Simulation summary

α-quartz silica (P3221), substitutional nitrogen on the oxygen site, 1/18 substitution; GGA-PBEsol; total magnetic moment per cell 1 μB; maximum site-projected spin moment 0.536 μB
Y2Te2S, neutral S-on-Te antisite in a sheet, 35-atom cell; HSE06@PBE; electron affinity 4.55 eV
LiBO2 (I-42d), neutral H interstitial, 32-atom cell, from the pure elements; GGA-PBEsol; E_f 3.76 eV
InAl2Sc3N6 (Pmm2); GGA-PBEsol; E_form -1.37 eV/atom
ZnCd2Mg3Se6 (Cm), substitutional phosphorus on the selenium site (site 5 of 6), with 16.7% phosphorus; LDA+U (remark: doubtful); total magnetic moment per cell 0.000 μB; maximum site-projected spin moment 0.000 μB
GeC (Imm2); GGA-PBE; DOS within ~0.4 eV of E_F 0.284 states/eV per atom
Zr4S5O3 (Pm); SevenNet-l3i5 (machine-learned potential); maximum zone-centre vibrational frequency of the computational cell 682.5 1/cm
Cu4Ni(10-11) (R-3m), 6.5 Å thick film; GGA-PBEsol; surface energy 2.05 J m-2
AlGa2AsSb2(010) (Imm2), 8.5 Å thick film; LAK; electron affinity 3.86 eV
WSSe (Pm); PBE0@PBE; calculated VBM–CBM gap 1.90 eV; vs measured: WSSe (P3m1): optical gap 1.84 eV (film, 1 layer, photoluminescence band centre)
Sb4Se3Te3(010) (C2/m), 8.3 Å thick film; WC; calculated E_g (direct) 0.713 eV
δ-gallium selenide, isolated sheet, 3 layers thick; HSE06@PBE; electron affinity 3.56 eV; vs measured: GaSe (phase not stated): electron affinity 3.35 eV
Sn2TeSSe2 (P2/m), isolated sheet, 2 layers thick; optB88-vdW; work function Φ 5.44 eV
Al5P2As3(010) (Cm), 7.9 Å thick film; revPBE+D3(BJ); IP 5.45 eV
distrontium cuprate (Immm); PBE+D3(BJ); DOS within ~0.2 eV of E_F 0.123 states/eV per atom
AlF3 (Pm-3m), neutral F vacancy, 32-atom cell; revPBE; calculated maximum bandgap in the neighbourhood of the Fermi energy 4.763 eV; calculated energy gap between occupied and unoccupied states 1.632 eV; vs measured: undoped AlF3 (R-3c): band gap 11.0 eV (approximate value)
B3 magnesium selenide(110), 4.2 Å thick film; PW91; calculated VBM–CBM gap 3.12 eV; vs measured: bulk MgSe (zinc blende, F-43m): band gap 4.05 eV (300 K)
Zn2CdO3 (Cmc21); GGA-PBE (remark: doubtful: the gap is so narrow that the bands may be inverted); average electron effective mass 0.06 m_e
manganese antimonide(10-10) (P63/mmc), 13.8 Å thick film; GGA-PBEsol; calculated VBM–CBM gap 0.00 eV
SbVC2 (R3m), isolated sheet, 1-layer; PBE+D3(BJ); mean nearest-neighbor separation 2.000 Å; height difference Δz between the highest and lowest atoms 3.417 Å; lattice parameter along the a axis 3.279 Å
CuInSeS (Cc), (010) surface, 4.0 Å film; r²SCAN; surface energy 0.39 J m-2
Ni2Mn2Co2CuFe (P4mm); GGA-PBE; lattice parameter along the a axis 2.860 Å; c lattice constant 5.717 Å; mass per unit volume 8.245 g/cm^3; mean nearest-neighbor separation 2.458 Å; average distance from Fe to its 8 nearest neighbors 2.478 Å; average distance from Cu to its 8 nearest neighbors 2.477 Å
Mg2GeSiO6 (R3), substitutional gallium on the magnesium site (site 2 of 2), 1/8 substitution; GGA-PBEsol; substitutional energy 4.74 eV
BaZrS3 (P3m1), (11-20) surface, 4.5 Å film; GGA-PBEsol; IP 5.42 eV
Os8ScLu3 (P3m1); GGA-PBEsol; E_form -0.35 eV/atom
CdNa2SiO4 (C2221); HSE06@PBE; calculated maximum bandgap in the neighbourhood of the Fermi energy 4.094 eV; calculated energy gap between occupied and unoccupied states 4.094 eV
Td-tungsten diselenide (Pmn21); optB86b-vdW (remark: doubtful: it includes the strain energy of another functional's geometry); E_form -0.45 eV/atom; vs measured: WSe2 (P63/mmc): formation enthalpy -185.3 kJ/mol (298 K)
Nb2ZrHf2S10 (P1), neutral antisite hafnium on the niobium sublattice (site 1 of 2), 30 atoms/cell; r²SCAN+D3(BJ); DOS within ~0.4 eV of E_F 0.233 states/eV per atom
Co4CuAg3 (P-6m2); PET-OMat-S (machine-learned potential); bulk modulus B 129 GPa
SnGe2WO8 (Cmm2), substitutional boron on the germanium site (site 2 of 2), 1/4 substitution; GGA-PBEsol; substitutional energy -0.42 eV
MoTa (Cmmm), substitutional iron on the molybdenum site, with 6.25% iron; GGA-PBE; lattice parameter along the a axis 3.223 Å; b 4.662 Å; c lattice constant 4.464 Å; mean distance between the dopant and its 8 nearest neighbours 2.770 Å; ΔV/V (per-atom volumes) -0.844 %
Sn3HfSe8 (R-3m); GGA-PBEsol (remark: doubtful); DOS within ~0.4 eV of E_F 0.243 states/eV per atom